| formula | symmetry | system | method | result | experimental value |
|---|---|---|---|---|---|
| LiZnScN2 | P3m1, trigonal | - | diffusion Monte Carlo on cohesion (with LDA's fixed nodes, against r2SCAN) | correction by diffusion Monte Carlo to the cohesive energy -0.14 eV per atom | - |
| Ni23P6 | Fm-3m | - | DFT (PBEsol) | density 8.02 g/cm³; energy above competing phases 93 meV/atom; states at Fermi level 0.85 per eV per atom | - |
| Rb3Nb2S11 | P2_1/c, monoclinic | - | HSEsol | theoretical least direct gap 2.42 eV; density 3.02 g/cm³; energy above competing phases 6 meV/atom | - |
| VMoCoAgZnSi | P4/nmm | - | DFT (r2SCAN) | energy of formation -0.08 eV/atom | - |
| Ir2WO7 | P-1, triclinic | - | r2SCAN+rVV10 | density 10.38 g/cm³; energy above competing phases 78 meV/atom; cohesive energy 5.80 eV/atom; states at Fermi level 0.32 per eV per atom | - |
| LaCo4Ge6 | I-42m, tetragonal | - | DFT (r2SCAN) | volume 15.6 Å³/atom | - |
| spinel Cu2GeO4 | - | - | r2SCAN+U | largest atomic moment 0.73 μB; magnetisation 0.00 T; lead of parallel spins over the best other order -5 meV per magnetic atom | ordered moment 0.89 μB (for Cu, 2 K, neutron powder diffraction) |
| CrIrSi2 | P2_1/c, monoclinic | - | DFT (r2SCAN) | energy of formation -0.45 eV/atom | - |
| ZnPdScF7 | P2_1/c, monoclinic | - | DFT (r2SCAN) | energy of formation -2.87 eV/atom | - |
| CaGeP | P2_1/m, monoclinic | - | DFT (r2SCAN) | density 3.16 g/cm³; cohesive energy 3.89 eV/atom | - |
| Ba2GaSe3 | C2, monoclinic | - | DFT (r2SCAN) | energy of formation -1.69 eV/atom | - |
| YRuVO6 | P-1, triclinic | - | r2SCAN+rVV10 | volume 11.3 Å³/atom | - |
| Sr3PdSb3 | C2/m, monoclinic | no spin | DFT (r2SCAN) | volume 31.0 Å³/atom | - |
| HfTiSbSe6 | P21/m | - | r2SCAN+rVV10 | energy of formation -0.99 eV/atom | - |
| Cs15Bi(PO4)4Se4 | P1, triclinic | - | DFT (r2SCAN) | volume 28.1 Å³/atom | - |
| Zr2BiS | R-3m, rhombohedral | - | DFT (r2SCAN) | shear modulus 49 GPa; Young's modulus 127 GPa | - |
| cubic spinel LiRh2O4 | - | - | DFT (PBEsol) | largest atomic moment 0.24 μB; magnetisation 0.13 T; size of the spin polarisation at Fermi level 30 % | - |
| CrGe2O6 | P4_2/mnm, tetragonal | - | r2SCAN+U | spin polarisation of a current along its best direction 0.00 %; largest altermagnetic splitting 0.00 eV; mean altermagnetic splitting 0.000 eV; lead of the best altermagnetic order over the best other -8.0 meV per magnetic atom | - |
| WSi2O7 | P4_2/mmc, tetragonal | - | r2SCAN+rVV10 | energy of formation -2.53 eV/atom | - |
| Cd2TeS(001) surface | I-42d, tetragonal | - | r2SCAN+rVV10 | surface energy 0.54 J/m2 | - |
| CsAgI2 | C2/c | (201) surface | DFT (r2SCAN) | surface energy 0.11 J/m2 | - |
| AsTeO4Br | P2_1, monoclinic | - | r2SCAN+rVV10 | density 4.92 g/cm³; energy above competing phases 11 meV/atom; cohesive energy 3.70 eV/atom | - |
| BaLaMnFeO6 | R3, rhombohedral | - | r2SCAN+U | volume 12.0 Å³/atom | - |
| ZrTiAs2Te2 | Pmmm, orthorhombic | - | r2SCAN+rVV10 | energy of formation -0.91 eV/atom | - |
| Co5NiPt2 | P4/mmm, tetragonal | - | DFT (r2SCAN) | volume 12.1 Å³/atom | - |
| BiAuO2 | P2_1/m, monoclinic | - | DFT (r2SCAN) | density 10.37 g/cm³; cohesive energy 3.66 eV/atom | - |
| zinc metagermanate ilmenite | - | - | DFT (r2SCAN) | density 6.24 g/cm³; energy above competing phases 16 meV/atom; cohesive energy 4.50 eV/atom | - |
| AlHfBO5 | P-1 | - | the learned potential PET-MAD, at its own relaxed structure and not DFT's | volume in a learned potential, at its own relaxed structure 9.67 Å³ per atom; formation energy in a learned potential, at its own relaxed structures -3.216 eV per atom; energy above rivals in a learned potential, at its own relaxed structures 69 meV per atom | - |
| CoPd3S4(100) surface | P4_2/m, tetragonal | - | DFT (PBEsol) | surface energy 0.64 J/m2 | - |
| Mg3SnO5 | C2/m, monoclinic | - | DFT (r2SCAN) | net moment 0.00 μB/atom | - |
| DyCrWO6 | Pna21 | - | r2SCAN+U | bulk modulus 186 GPa | - |
| Ca4AuSb3 | P2_12_12_1, orthorhombic | - | DFT (r2SCAN) | net moment 0.00 μB/atom | - |